First-principles data

CaCd3 (Pm-3m, cubic) by HSE06 => volume 25.5 Å³ per atom
Ag2Si (P4/nmm, tetragonal) by HSE06 => formation energy 0.34 eV per atom
La2Ni2GaAs (P-6m2) by r²SCAN => formation energy -0.84 eV per atom
NiCu3In2 (P-3m1) by HSE06 => density of states within about 0.2 eV of the Fermi level 0.261 states/eV per atom
HfZrMoN3 (P63mc, hexagonal) by OFR2 => calculated band gap 0.00 eV
ordered Hf0.5Zr0.5Se1.5Te0.5 (P3m1, trigonal), +2% biaxial strain in the (0001) plane by r2SCAN+rVV10 (remark: without LO-TO splitting) => highest zone-center phonon frequency 242 cm⁻¹
KNaLiAsS4 (I-4, tetragonal) by HSE06 => highest zone-centre vibration of the computed cell 421.2 cm⁻¹, energy of mixing from KNa2AsS4 and KLi2AsS4 in the I-42m structure -8.555 meV/atom
silver indium telluride (AgInTe2) (I-42d, tetragonal) by DD-RSH-CAM => calculated smallest direct gap 1.089 eV [lab value: smallest direct gap = 1.12 eV (300 K, absorption)]
ordered In0.4Ga0.2Al0.4As (R3m, rhombohedral) by PET-MAD-S 1.6 (machine-learned potential) => lowest optical phonon at the zone centre (negative if imaginary) 36.46 cm⁻¹, mean lattice thermal conductivity at 300 K 18.70 W/(m K), lattice thermal conductivity across the c axis at 300 K 22.44 W/(m K), mean lattice thermal conductivity at 300 K with a single isotope of each element 18.76 W/(m K)
ZnPtAs (F-43m), on the lattice of MgPtAs by SCAN => density of states within about 0.2 eV of the Fermi level 0.379 states/eV per atom, mean Fermi velocity 7.818 10⁵ m/s
GeGaSbS (P3m1, trigonal) by AFQMC => cohesive energy 3.476 eV/atom
RbK2InCl4 (P2/m, monoclinic) by HSE06 => calculated smallest direct gap 4.409 eV
La2Zn2I (P-6m2, hexagonal) by SCAN => formation energy -0.86 eV per atom
MnFe (P-6m2, hexagonal) by r²SCAN => density of states within about 0.2 eV of the Fermi level 1.112 states/eV per atom, mean Fermi velocity 3.596 10⁵ m/s, shear modulus (Hill average) 171.3 GPa, Young's modulus (Hill average) 435.5 GPa, elastic constant C11 532.8 GPa, elastic constant C12 236.9 GPa
ordered MgHfAs0.5P1.5 (Pm, monoclinic) by r²SCAN => density of states within about 0.2 eV of the Fermi level 0.130 states/eV per atom
BaMgAu2 (R-3m, rhombohedral) by PET-OMat-S (machine-learned potential) => shear modulus (Hill average) 19.77 GPa, Young's modulus (Hill average) 51.18 GPa, elastic constant C11 79.17 GPa, elastic constant C12 35.36 GPa, elastic constant C13 23.90 GPa, elastic constant C33 57.43 GPa
InAg4Sn (C2/m) by PBEsol => density of states within about 0.2 eV of the Fermi level 0.288 states/eV per atom
SrGa2O4 (Fd-3m), on the lattice of SrSc2O4 by r²SCAN => lowest optical phonon at the zone centre (negative if imaginary) -116.1 cm⁻¹, mean electronic relative permittivity 4.018, long-wavelength refractive index (mean over directions) 2.005, birefringence (extraordinary less ordinary index) 0.000
CaHfGeO5 (C2/c), +2% biaxial strain in the (001) plane by RS-DDH+SOC => calculated band gap 6.45 eV
PbGe3O8 (P2/m, monoclinic) by r²SCAN (remark: without LO-TO splitting) => highest zone-center phonon frequency 817 cm⁻¹
ordered In0.5Ga0.5Se0.25S0.75 (Pm, monoclinic) by r²SCAN => density 3.849 g/cm³, mean distance to the nearest neighbour 2.416 Å, lattice constant a 6.925 Å, lattice constant b 3.735 Å, lattice constant c 9.623 Å, β of the conventional cell 109.4 °
calcium hafnate (CaHfO3) (R-3, rhombohedral) by GLLB-SC => calculated band gap 8.61 eV
vanadium monoselenide (VSe) (P-6m2, hexagonal) by PBEsol => density of states within about 0.2 eV of the Fermi level 0.865 states/eV per atom, mean Fermi velocity 3.072 10⁵ m/s, shear modulus (Hill average) 100.3 GPa, Young's modulus (Hill average) 246.5 GPa, elastic constant C11 245.8 GPa, elastic constant C12 81.00 GPa
V2Ag5Au3 (Amm2) by AM05 => net magnetic moment 0.00 μB per atom
magnesium telluride (MgTe) (F-43m, cubic), +2% uniaxial strain along [110], other dimensions held by DSH => calculated band gap 3.56 eV [lab value: unstrained MgTe (F-43m): band gap = 3.67 eV (2 K)]
ordered Cs0.5Rb2.5AuBr2 (C2/m, monoclinic) by r²SCAN => volume 42.9 Å³ per atom
delafossite PdCoO2 (R-3m), +2.4% shear strain between [11-20] and [0001] by HSE06 => calculated band gap 0.00 eV [lab value: unstrained PdCoO2 (delafossite, R-3m): band gap = 0 eV (metallic, no gap)]
Zr4Ti3VAs4 (C2/m, monoclinic) by PET-MAD-S 1.6 (machine-learned potential) => shear modulus (Hill average) 59.27 GPa, Young's modulus (Hill average) 153.1 GPa, highest zone-centre vibration of the computed cell 332.8 cm⁻¹, energy of mixing from ZrTiAs and ZrVAs in the I4/mmm structure -7.016 meV/atom, Poisson's ratio (Hill average) 0.292, longitudinal speed of sound in a polycrystal 5.453 km/s
ordered Sn0.125Ge0.875 (I-42m, tetragonal) by r²SCAN (remark: without LO-TO splitting) => highest zone-center phonon frequency 284 cm⁻¹ [lab value: Sn0.125Ge0.875 (alloy, diamond cubic, biaxially strained, Fd-3m): highest zone-centre phonon = 291.1 cm⁻¹ (film, 300 K, Raman spectroscopy)]
HfZr4S3Se7 (P3m1), +3% uniaxial strain along [11-20] by rVV10 => lowest optical phonon at the zone centre (negative if imaginary) 13.13 cm⁻¹
Ag2Al2STeSe2 (C2) by PBEsol => mean electron effective mass 0.13 electron masses
ZrNbGe2Sb2 (P4mm, tetragonal) by HSE12 => density of states within about 0.2 eV of the Fermi level 0.216 states/eV per atom